Calculated properties

Compound  Space group  System  expt.  Theory  Volume [Å³ per atom]
NbNa₂SbO₆  R3̄  -  -  SevenNet-0 (machine-learned potential)  12.2
Ga₃InN₂As₂  Pm  -0.5% axial strain in the [010] direction  -  WC  18.0
Al₃In₃AsSb₅  P3m1  -  -  DFT-LDA  30.1
TaSbO5  I4mm  at 8 GPa  -  DFT (PBEsol)  17.4
Pb2Ga2Te5  P-3m1  -2% biaxial strain in the (11-20) plane  -  rev-vdW-DF2  29.7
NaMgP  P63mc  +1.5% biaxial strain in the (0001) plane  -  PET-MAD-S 1.6 (machine-learned potential)  25.6
WHfN  Cm  -  -  vdW-DF-C09  13.4
Sn2ZrTiO6  P4mm  -  -  DFT (PBEsol)  13.5
BiNaO₂  C2/c  +1.5% axial strain in the [001] direction  unstrained BiNaO2 (C2/c): volume 15.60 Å³/atom (diffraction)  DFT (PBE)  16.2
layered hexagonal ScN  -  -  ScN (Fm-3m): volume 10.94 Å³/atom (diffraction)  r2SCAN meta-GGA  13.4
TaP  P-6m2  -  -  DFT (PBE)  15.9
InSb  P4/mmm  -  InSb (F-43m): volume 33.98 Å³/atom (diffraction)  DFT (PBEsol)  28.0
In₃P₂As  I4̄m2  -  -  vdW-DF2  30.2
YCsO₂  P6₃/mmc  -  -  SevenNet-l3i5 (machine-learned potential)  19.0
trigonal Te  P3₁21  -  volume 34.00 Å³/atom (diffraction)  PBE+D3  33.1
wurtzite InP  P6₃mc  -3% isotropic strain within the (112̄0) plane  unstrained InP (F-43m): volume 25.03 Å³/atom (diffraction)  DFT (PBEsol)  24.4
Au  Im-3m  -  Au (Fm-3m): volume 16.88 Å³/atom (293 K, diffraction)  EAM (force field)  17.3
ilmenite TiMgO₃  -  -2% isotropic strain within the (0001) plane  unstrained TiMgO3 (R-3): volume 10.26 Å³/atom (diffraction)  DFT (PBE)  10.2
β-Mg₂P₂O₇  -  -  volume 10.69 Å³/atom (diffraction)  DFT (PBEsol)  10.7
Sn₂PtPd₅  Pmm2  at 2.5 GPa  -  PET-OMat-S (machine-learned potential)  16.2
AgNi₂Ti  Fm3̄m  -  -  MACE-MPA-0 (machine-learned potential)  13.7
Sb2O3  Fdd2  -  Sb2O3 (Fd-3m): volume 17.17 Å³/atom (diffraction)  PBE+D3(BJ)  20.1
double perovskite MoFeBa₂O₆  -  -  volume 13.13 Å³/atom (diffraction)  SevenNet-0 (machine-learned potential)  14.1
NbTa₂N₃  P6̄m2  +0.8% axial strain in the [11̄00] direction  -  DFT (PBE)  11.0
HgCu₂Zr  Fm3̄m  -  -  DFT (PBE)  16.5
Ni₂Hf₃Si₃  Cmcm  +1.5% isotropic strain within the (001) plane  unstrained Ni2Hf3Si3 (Cmcm): volume 15.35 Å³/atom (diffraction)  PET-OMat-S (machine-learned potential)  15.6
Mn₃W₃B₄  Amm2  -  -  DFT (PBEsol)  10.0
Zn₃CdS₂Se₂  P3m1  at 2 GPa  -  PET-OMAD-S (machine-learned potential)  21.4
InAl₂Ga₃Sb₆  Cm  -0.8% axial strain in the [100] direction  -  PET-OMat-S (machine-learned potential)  24.8
GaAlSb2  P3m1  -1.5% biaxial strain in the (10-10) plane  -  DFT (PBEsol)  28.3
Zn3HgTe4  P-43m  P-42m order  -  Stillinger-Weber (force field)  29.6
GaAlInAs₃  Cm  -  -  DFT-LDA  24.0